As measured, Pt3Sn (Pm-3m) has a formation enthalpy of -200 kJ/mol, or -0.52 eV per atom (give or take 0.022, at 298 K, by direct calorimetry). At the LAK level, L12 Pt3Sn (Pm-3m) shows an energy of formation of -0.34 eV per atom.
At the HSE06 hybrid DFT level, Ti3In2Al (P4/mmm, #123) shows a lowest optical phonon at the zone centre (negative if imaginary) of 82.79 cm⁻¹.
At the r2SCAN meta-GGA level, Mg3Rh2Cu (P4/mmm, #123) shows a resistivity at 300 K of 7.3 μΩ cm.
According to GFN1-xTB (tight binding), Ga2AlBP4 (Amm2, #38) (-4.5% uniaxial deformation along [010], cell otherwise fixed) has an energy relative to the unstrained cell of 20.72 meV/atom and a uniaxial stress, positive in tension of -7.881 GPa.
At the PBEsol+DMFT level, Ni3S (Cmcm) (+4.5% biaxial strain in the (001) plane) shows a largest lasting moment of a d shell in the paramagnet of 0.270 μB, a largest instantaneous moment of a d shell of 1.014 μB and a mass enhancement of the quasiparticles of 1.965.
According to DFT (PBEsol), YCuSe2 (R-3m) has an elastic constant C44 of -0.88 GPa.
At the DFT (PBEsol) level, In2SnS (I-42d, #122) (remark: without LO-TO splitting) shows a top optical phonon of 227 cm⁻¹.
At the r2SCAN meta-GGA level, Ru2AgCu3 (Amm2, #38) (at a pressure of 1.5 GPa) shows a calculated band gap of 0.00 eV.
At the DFT (PBEsol) level, Al4P3As (R-3m, #166) shows an elastic constant C33 of 156.8 GPa, an elastic constant C44 of 61.30 GPa, a Poisson's ratio (Hill average) of 0.278, a longitudinal speed of sound in a polycrystal of 7.058 km/s, a transverse speed of sound in a polycrystal of 3.913 km/s and an elastic Debye temperature of 510.0 K.
At the r2SCAN meta-GGA level, MgOsO4 (P2/c, #13) shows an energy of formation of -1.69 eV per atom.
According to r2SCAN meta-GGA, SnGeSi (P-3m1, #164) (biaxially strained by +4.5% in the (0001) plane) has a strain normal to the (0001) plane of -1.641 %.
At the HSE06 hybrid DFT level, Ge3Si11 (R3m, #160) (uniaxial [1-100] strain of +2.4%) (remark: without LO-TO splitting) shows a top optical phonon of 509 cm⁻¹.
According to vdW-DF3-opt2, RbCsIn2Se4 (P-6m2) (remark: doubtful: it includes the strain energy of another functional's geometry) has an energy of formation of -0.85 eV per atom.
At the PBEsol+D3(BJ) level, CuIn4AlS8 (P-42m, #111) (remark: doubtful) shows a hole mass (harmonic mean over directions) of 2.201 m_e.
According to r2SCAN meta-GGA, Sc6Sn2N (Fm-3m, #225) has a density of states within about 0.2 eV of the Fermi level of 1.036 states/eV per atom.
At the WC level, AuZn (Pmma) shows a density of states within about 0.4 eV of the Fermi level of 0.233 states/eV per atom.